HfAuAl [F-43m, No. 216] | SCAN | electron effective mass: 0.38 m₀
Cd2Ta2O7 [Fd-3m] | DD-r²SCANH | calculated minimum direct band gap: 4.656 eV
CaAc2O4 [I4/mmm, No. 139] | HSE06 | calculated band gap: 4.02 eV
ScIr2Ga [Fm-3m, No. 225] | PBEsol | wavenumber of the lowest-lying optical phonon at the Brillouin zone centre (negative if imaginary): 155.3 1/cm
GaMg2Ge [R3m, No. 160] | HISS | calculated band gap: 0.00 eV
ordered In0.625Al0.125Ga0.25N [Cm, No. 8] | PBEsol | highest Γ-point phonon frequency of the simulation cell: 673.9 1/cm | energy of mixing ΔE_mix (reference states: In5Al3N8 and In5Ga3N8, both in space group Cm): 1.520 meV/atom
Ta4WN5 [P-6m2] | SevenNet-l3i5 (machine-learned potential) | B_0: 296 GPa
Mg2NiCu3 [R-3m] | HSE06 (remark: without LO-TO splitting) | highest-frequency Γ mode without LO–TO splitting: 305 1/cm
chlorosilane [Cmc21, No. 36], at 4 gigapascals | HSE06+D3 | atomic volume: 12.6 Å^3/atom
Ni3In2Ge [P6/mmm, No. 191], fixed Ni3In2Sn cell | HISS | mean density of states in a window of roughly ±0.2 eV centred on E_F: 0.235 states/eV per atom | spin polarization near E_F: 10.05 % | largest single-site spin moment (m_max): 0.309 Bohr magnetons
In4P3As [P3m1], +1.6% uniaxial strain along [0001] | HSE06 (remark: without LO-TO splitting) | highest-frequency Γ mode without LO–TO splitting: 330 1/cm
InSnSb [P3m1, No. 156] | LAK | atomic volume: 33.8 Å^3/atom
ZnCdAt4 [P2221], +5.4% shear strain between [010] and [001] | LDA (remark: doubtful: it relaxed to a cell whose proportions differ from the given one's by over 8%) | energy relative to the unstrained structure: 3.969 meV/atom | σ_shear: 0.607 GPa
CaMgVI6 [P312, No. 149], (0001) biaxial strain, ε = -1% | rVV10 | wavenumber of the lowest-lying optical phonon at the Brillouin zone centre (negative if imaginary): 44.47 1/cm
PdCu4Bi [F-43m, No. 216] | r2SCAN | formation energy per atom: 0.05 eV per atom
2H-molybdenum ditelluride [P63/mmc, No. 194], ε_[1-100] = +2.25%, uniaxial | HSE06 | calculated minimum direct band gap: 1.316 eV [lab value: unstrained MoTe2 (P63/mmc): smallest direct gap 1.06 eV (spectroscopic ellipsometry)]
Cd2OTe [I-42d, No. 122] | PET-OMat-S (machine-learned potential) | atomic volume: 24.8 Å^3/atom
HfV2Ga4 [I4/mmm] | MS-PBEl | mean density of states in a window of roughly ±0.2 eV centred on E_F: 0.356 states/eV per atom
indium disilicate [P21/c, No. 14] | r²SCAN+D3(BJ) | formation energy per atom: -2.55 eV per atom
ordered Hf0.5Ti0.5TaGe [I4mm, No. 107] | HSEsol+SOC | mean density of states in a window of roughly ±0.4 eV centred on E_F: 0.396 states/eV per atom
SnGeSi4 [P3m1, No. 156], ε_[0001] = +1.6%, uniaxial | PBEsol | wavenumber of the lowest-lying optical phonon at the Brillouin zone centre (negative if imaginary): 39.14 1/cm
HfNbO4 [I-4m2, No. 119] | SCAN | mean density of states in a window of roughly ±0.2 eV centred on E_F: 0.844 states/eV per atom
Cs2BiOF5 [I4mm, No. 107] | PBEsol | wavenumber of the lowest-lying optical phonon at the Brillouin zone centre (negative if imaginary): 20.10 1/cm | average ε_∞: 2.330 | static refractive index n(0) averaged over directions: 1.526 | birefringence (n_e − n_o): 0.032
Al2PAs [R-3m], +2.4% biaxial strain in the (0001) plane, other dimensions held | PET-OMat-S (machine-learned potential) (remark: without LO-TO splitting) | highest-frequency Γ mode without LO–TO splitting: 307 1/cm
ordered Sn0.5Ge0.25Si0.25 [P3m1, No. 156], (11-20) biaxial strain, ε = +1.5% | r2SCAN | atomic volume: 28.5 Å^3/atom
BaNiBiO6 [P312, No. 149] | HSE06 | spin polarization near E_F: -100 % | largest single-site spin moment (m_max): 0.180 Bohr magnetons
CsTlPb2Cl6 [R3, No. 146] | PET-MAD-S 1.6 (machine-learned potential) | atomic volume: 35.0 Å^3/atom
V4WRu [Cmmm, No. 65], under biaxial strain of -3% in the (001) plane, other dimensions fixed | r2SCAN | mean nearest-neighbor separation: 2.517 angstrom | d_min(W–first shell): 2.536 angstrom | distance from W to its farthest first-shell neighbor: 2.584 angstrom
CaZnGeH [P4/nmm, No. 129] | MACE-MPA-0 (machine-learned potential) | formation energy per atom: -0.43 eV per atom
vacancy-ordered double perovskite cesium tin(IV) bromide | N12 | wavenumber of the lowest-lying optical phonon at the Brillouin zone centre (negative if imaginary): 19.46 1/cm | average ε_∞: 3.122 | static refractive index n(0) averaged over directions: 1.767 | birefringence (n_e − n_o): 0.000
ordered AlP0.25As0.75 [P-4m2, No. 115] | PBEsol+D3(BJ) | B_0: 80 GPa
Li2GaF5 [P4/mmm, No. 123] | HISS | calculated minimum direct band gap: 8.552 eV